DFT results

1. Ta2PdS6 in C2/m, +3% strain along [010], no Poisson relaxation: GGA-PBE density of electronic states g(E) within roughly 0.2 eV on either side of the Fermi level 0.085 states/eV per atom
2. In2NSb in P-4m2: r²SCAN density of electronic states g(E) within roughly 0.2 eV on either side of the Fermi level 0.395 states/eV per atom, mean Fermi speed 4.469 10⁵ m/s, elastic constant C11 74.50 GPa, elastic constant C12 77.55 GPa, elastic constant C13 61.76 GPa, elastic constant C33 89.31 GPa
3. ZrVS4, two-dimensional (2D) nanosheet: r2SCAN+rVV10 density of electronic states g(E) within roughly 0.2 eV on either side of the Fermi level 0.311 states/eV per atom, spin polarization ratio near the Fermi energy 95.23 %, maximum spin magnetic moment on a single atom 1.225 μB
4. HfZrCu2Si4 in P4mm, +2% biaxial strain in the (001) plane, other dimensions held: GGA-PBE density of electronic states g(E) within roughly 0.2 eV on either side of the Fermi level 0.408 states/eV per atom, energy relative to the unstrained structure 11.70 meV/atom, mean biaxial stress (tension positive) 5.882 GPa
5. Co4GeSi in P-6m2: r²SCAN density of electronic states g(E) within roughly 0.2 eV on either side of the Fermi level 0.851 states/eV per atom
6. fcc Ag: r2SCAN+rVV10 density of electronic states g(E) within roughly 0.2 eV on either side of the Fermi level 0.254 states/eV per atom, mean Fermi speed 14.76 10⁵ m/s, G_Hill 33.83 GPa, Hill-averaged Young's modulus 92.27 GPa, elastic constant C11 136.6 GPa, elastic constant C12 100.9 GPa [expt.: shear modulus 29.5 GPa, Young's modulus 76 GPa (fcc), C11 124 GPa (single crystal, 300 K), C12 93.4 GPa (A1, single crystal, 298 K, adiabatic)]
7. FeRu in R-3m: GGA-PBEsol (remark: not the ground state) density of electronic states g(E) within roughly 0.2 eV on either side of the Fermi level 1.222 states/eV per atom, mean Fermi speed 3.939 10⁵ m/s, spin polarization ratio near the Fermi energy 3.99 %
8. Ge in P63/mmc: LDA density of electronic states g(E) within roughly 0.2 eV on either side of the Fermi level 0.449 states/eV per atom
9. TaReS2Te2 in P3m1, (0001) in-plane biaxial strain of +1.5%, no out-of-plane cell relaxation: PBE+D3(BJ) density of electronic states g(E) within roughly 0.2 eV on either side of the Fermi level 0.832 states/eV per atom, energy relative to the unstrained structure 3.881 meV/atom, mean biaxial stress (tension positive) 1.973 GPa
10. TaNbAsP in Imm2, +4.5% shear, axes [001] and [010]: rev-vdW-DF2 (remark: doubtful) density of electronic states g(E) within roughly 0.2 eV on either side of the Fermi level 0.126 states/eV per atom
11. NiAuSn8 in C222, +1% (001) biaxial strain: LDA density of electronic states g(E) within roughly 0.2 eV on either side of the Fermi level 0.400 states/eV per atom, mean biaxial stress (tension positive) 1.338 GPa
12. B2 MgSc, +2% strain along [110], no Poisson relaxation: LDA density of electronic states g(E) within roughly 0.2 eV on either side of the Fermi level 1.280 states/eV per atom, mean Fermi speed 2.863 10⁵ m/s, energy relative to the unstrained structure 2.951 meV/atom, uniaxial tensile stress (negative in compression) 2.208 GPa
13. Nb2Cr2CN in P4mm: LDA density of electronic states g(E) within roughly 0.2 eV on either side of the Fermi level 0.420 states/eV per atom
14. TiAg in P4/nmm: r2SCAN+rVV10 density of electronic states g(E) within roughly 0.2 eV on either side of the Fermi level 0.541 states/eV per atom, mean Fermi speed 4.210 10⁵ m/s
15. Pt6GaBi in P4/mmm: LDA density of electronic states g(E) within roughly 0.2 eV on either side of the Fermi level 0.489 states/eV per atom
16. LaRh2InSb in I4mm: LAK density of electronic states g(E) within roughly 0.2 eV on either side of the Fermi level 0.570 states/eV per atom
17. FeZnPBr in Pm, -0.8% biaxial strain in the (100) plane: GGA-PBE density of electronic states g(E) within roughly 0.2 eV on either side of the Fermi level 0.594 states/eV per atom, maximum spin magnetic moment on a single atom 2.649 μB, energy relative to the unstrained structure 0.623 meV/atom, mean biaxial stress (tension positive) -0.611 GPa
18. In2Al2AsSb3 in R3m: r²SCAN density of electronic states g(E) within roughly 0.2 eV on either side of the Fermi level 0.017 states/eV per atom
19. B1 HgTe: r²SCAN density of electronic states g(E) within roughly 0.2 eV on either side of the Fermi level 0.578 states/eV per atom, mean Fermi speed 7.740 10⁵ m/s
20. ZrTi2N2O in I4mm, +1.5% biaxial strain in the (100) plane, other dimensions held: RPBE density of electronic states g(E) within roughly 0.2 eV on either side of the Fermi level 0.528 states/eV per atom, energy relative to the unstrained structure 7.280 meV/atom, mean biaxial stress (tension positive) 6.778 GPa
21. Pb2ZrNbO6 in P4/mmm, pressurized to 10 GPa: LDA density of electronic states g(E) within roughly 0.2 eV on either side of the Fermi level 0.336 states/eV per atom
22. IrNi3Si4 in R3: optB88-vdW density of electronic states g(E) within roughly 0.2 eV on either side of the Fermi level 0.267 states/eV per atom
23. ThCr2Si2-type BaPd2As2, relaxed from I4/mmm: PW91 density of electronic states g(E) within roughly 0.2 eV on either side of the Fermi level 0.435 states/eV per atom
24. Pb3Si5 in Amm2: r2SCAN+SOC density of electronic states g(E) within roughly 0.2 eV on either side of the Fermi level 0.251 states/eV per atom